Calculated properties

At the HISS level, Mn4Pt2CuAg (space group C222) (remark: not the ground state) shows a magnetization M of 2.3 μ_B/atom.

At the r2SCAN level, ScPO4 (space group Cmcm) shows a calculated energy band gap of 4.0 eV. Experimentally, ScPO4 (I41/amd) has a band gap of 7.2 eV.

According to HSEsol, the V2Rh3 (001) surface (space group Immm) (film thickness 20.6 Å) has a calculated energy band gap of 0.0 eV.

At the PBEsol level, S_Se (site 1 of 3) in a sheet of GaSe (sublattice concentration 1/18) shows an electron affinity χ of 3.7 eV.

At the MS0 level, neutral Ta_Si (site 7 of 7) in TaSi7C8 (space group Cm) (32 atoms/cell) shows a density of electronic states g(E) within roughly 0.4 eV on either side of the Fermi level of 0.222 states/eV per atom.

According to r2SCAN+SOC, the TiIn2 (100) surface (space group Cmmm) (film thickness 4.2 Å) has a work function of 4.0 eV.

At the r2SCAN+SOC level, Zr substituting for Y (14-fold site) in Y6PdIn2 (space group P-62m) (1 in 18) shows a substitution energy of 0.4 eV.

At the r2SCAN level, the ordered InAs0.2Sb0.8 (100) surface (space group I-4) (film thickness 20.3 Å) shows a ⟨d_NN⟩ of 2.771 Å, a distance between the top and bottom atomic planes of the slab of 19.25 Å and a smallest interatomic separation of 2.653 Å.

At the HISS level, BaSrCrO4 (space group P21/m) shows an effective mass of electrons of 1.03 mₑ.

According to r2SCAN, Ba2MnB2O6 (space group C2/m) (remark: not the ground state) has an average volume per atom of 13 Å3/atom.

According to TM, a neutral Mg-on-Ga antisite in Mg2Co3Ga (space group R-3m) (24-atom cell) has a density of electronic states g(E) within roughly 0.4 eV on either side of the Fermi level of 0.573 states/eV per atom, a spin polarisation in the vicinity of the Fermi level of -35.06 %, a net spin magnetization integrated over the cell of 15.73 μB and a maximum site-projected spin moment of 1.412 μB.

According to r2SCAN, neutral Va_As in Cd3AsI3 (space group Pm) (28-atom cell, chemical potentials of the pure elements) has a formation energy E_f of 2.4 eV.

According to r2SCAN, the Ti2Ru3Sb2 (11-20) surface (space group R3m) (film thickness 10.9 Å) has a ⟨d_NN⟩ of 2.572 Å, a distance between the top and bottom atomic planes of the slab of 9.170 Å and a smallest interatomic separation of 2.386 Å.

According to r2SCAN, NaBGeO4 (space group I-4) has a hole effective mass m_h* harmonically averaged over directions of 2.493 mₑ.

According to PBEsol+D3(BJ), the SrIn2I4 (100) surface (space group C2/m) (film thickness 18.2 Å) (remark: doubtful: it includes the strain energy of another functional's geometry) has a γ_surf of 0.1 J m⁻².

At the PET-OMat-S (machine-learned potential) level, the VMo4 (100) surface (space group C2/m) (film thickness 6.3 Å) shows a γ_surf of 2.9 J m⁻².

At the HSE06 level, UNi2In (space group Fm-3m) shows a density of electronic states g(E) within roughly 0.4 eV on either side of the Fermi level of 0.959 states/eV per atom.

According to r2SCAN, Fe3AlSi2 (space group P4/mmm) has an average volume per atom of 11 Å3/atom.

According to HSEsol, the (010) surface of CdSnO3 (space group P21/m) (11.4 Å film) has a calculated energy band gap of 2.2 eV. Measurements on bulk CdSnO3 (perovskite) find a band gap of 3.0 eV.

According to r2SCAN, the (11-20) surface plane of hematite (Fe2O3) (film thickness 7.0 Å) has an electron affinity χ of 5.7 eV. As measured, Fe2O3 (α, R-3c) has an electron affinity of 4.5 eV.

According to r2SCAN+D3(BJ), a sheet of PdF4 (space group Cmce) (2 layers) has a ⟨d_NN⟩ of 1.913 Å, a z_max − z_min of the atomic positions of 7.796 Å and an average interlayer spacing of 4.782 Å.

At the B1WC level, ordered Mg0.25Cd0.75Te (space group Amm2) shows a calculated widest band gap in the vicinity of the Fermi level of 1.829 eV and a calculated HOMO-LUMO energy gap ΔE_HL of 1.829 eV.

At the PBEsol level, HfSi2 (space group C2/c) shows a density of electronic states g(E) within roughly 0.4 eV on either side of the Fermi level of 0.259 states/eV per atom.

At the PBEsol level, Cr_Ag in alpha′-Ag3In (sublattice concentration 1/24) shows a substitution energy of 1.2 eV.

At the PBEsol level, chalcopyrite CuBSe2 (space group I-42d) shows a heat of formation of -0.1 eV/atom.

According to HSE06, Y6P2SbAs3 (space group Cm) has an average volume per atom of 25 Å3/atom.

According to r2SCAN, Zr_Co in Fe2CoGe (space group F-43m) (sublattice concentration 1/8) has a substitution energy of 0.8 eV.

At the HSE12s level, a neutral Rh vacancy (14-fold site) in Ti3Rh4Au (space group R-3m) (32-atom cell) shows a density of electronic states g(E) within roughly 0.4 eV on either side of the Fermi level of 0.424 states/eV per atom.

At the PBEsol level, neutral Va_Ta (site 1 of 3) in Ta3MoSi2C6 (space group P3m1) (48 atoms/cell) shows a density of electronic states g(E) within roughly 0.4 eV on either side of the Fermi level of 0.402 states/eV per atom.

At the PBEsol level, neutral Sn_C in Ti3SnC (space group Cmcm) (30 atoms/cell) (remark: doubtful: the average over energy may be far from the value at the Fermi level itself, and can even change the other way) shows a density of electronic states g(E) within roughly 0.4 eV on either side of the Fermi level of 0.686 states/eV per atom.

According to r2SCAN, ordered Cu2Sn0.5Si0.5SeTe2 (space group Cm) has a crystal density of 5.802 g/cm³, a ⟨d_NN⟩ of 2.474 Å, a cell parameter a of 7.125 Å, a unit cell dimension b of 12.53 Å, a lattice constant c of 6.855 Å and a β (conventional cell) of 90.85 °.

According to r2SCAN+SOC, Ba5Sn2Bi (space group I4/mcm) has a density of electronic states g(E) within roughly 0.4 eV on either side of the Fermi level of 0.455 states/eV per atom.